Computed values

DFT (PBEsol) gives Sc2MnGeO6 (R3) a largest spin moment on one atom of 4.261 μB.

hybrid DFT (HSE06) gives BaCoF6 (R-3m) a largest spin moment on one atom of 3.614 μB.

r²SCAN+rVV10 gives ilmenite-type manganese metagermanate (-0.5% (0001) biaxial strain) a largest spin moment on one atom of 4.502 μB. Experiment gives MnGeO3 (R-3) an ordered moment of 4.6 μB (for Mn, at 4.2 K, by neutron diffraction, on a powder).

hybrid DFT (HSE06) predicts that WNi7 (Fm-3m) (+1.6% [111] uniaxial strain) (remark: doubtful) has a largest spin moment on one atom of 1.043 μB.

DFT (PBEsol) predicts that manganous oxide (Cm) (under 8 GPa pressure) (remark: doubtful: it relaxed to a cell whose proportions differ from the given one's by over 8%) has a largest spin moment on one atom of 3.866 μB. Experimentally, MnO (phase not stated) at ambient pressure has an ordered moment of 4.58 μB (for Mn, type-II antiferromagnetic phase).

DFT (LDA) predicts that CrZn (P4/nmm) (parallel spins) has a largest spin moment on one atom of 0.000 μB.

PBEsol+U gives Sr2NiF6 (P-3m1) a largest spin moment on one atom of 1.762 μB.

LDA+U gives NaPuCO5 (P63/mmc) a largest spin moment on one atom of 2.383 μB.

hybrid DFT (HSE06) predicts that HfV3O6 (R-3) (on the lattice of HfNb3O6) has a largest spin moment on one atom of 1.881 μB.

hybrid DFT (HSE06) gives MoTlF6 (Fm-3m) a largest spin moment on one atom of 0.882 μB.

LDA+U predicts that gallium iron oxide (P63/mmc) (parallel spins) has a largest spin moment on one atom of 4.285 μB. Measurements on FeGaO3 (Pc2_1n, Pna21) find an ordered moment of 4.5 μB (for Fe, Fe2 site).

DFT (LDA) predicts that Np3Te4 (I-43d) has a largest spin moment on one atom of 3.859 μB.

N12-SX gives Sr2FeTaO6 (P4/mmm) (+3% (001) biaxial strain) a largest spin moment on one atom of 4.145 μB.

M06-SX gives K2BaIrO4 (I-4m2) (-1% (001) biaxial strain) a largest spin moment on one atom of 1.836 μB.

DFT (LDA) predicts that CaFeSb2O6 (R3) (with the lattice vectors of CaFeBi2O6) has a largest spin moment on one atom of 3.552 μB.

rev-vdW-DF2 gives Sr2MnBr6 (R-3) (with the lattice vectors of Ca2MnBr6) a largest spin moment on one atom of 4.371 μB.

HISS gives Na2CoS2 (Ibam) (remark: doubtful: it relaxed to a cell whose proportions differ from the given one's by over 8%) a largest spin moment on one atom of 2.616 μB.

hybrid DFT (HSE06) gives Ba2NiN2 (I4/mmm) a largest spin moment on one atom of 1.182 μB.

DFT (PBEsol) gives Sr2CoB2O6 (C2/m) a largest spin moment on one atom of 2.587 μB, a density of states within about 0.4 eV of the Fermi level of 0.346 states/eV per atom and a spin polarisation near the Fermi level of -98.45 %.

SCAN0 gives oxygen (P42/mnm) a largest spin moment on one atom of 0.846 μB.

DFT (LDA) predicts that CsInVCl6 (P312) (up-up-down-down antiferromagnetic order) has a largest spin moment on one atom of 2.564 μB and an energy relative to the parallel start of 0.004 meV per V atom.

PBEsol+U+D3(BJ) gives a two-dimensional (2D) nanosheet of NpTeO5 a largest spin moment on one atom of 0.791 μB.

DFT (PBEsol) gives gadolinium zirconate (C2/m) a largest spin moment on one atom of 6.778 μB.

DFT (r2SCAN) gives Ca2RhZnO6 (C2/m) a largest spin moment on one atom of 1.483 μB.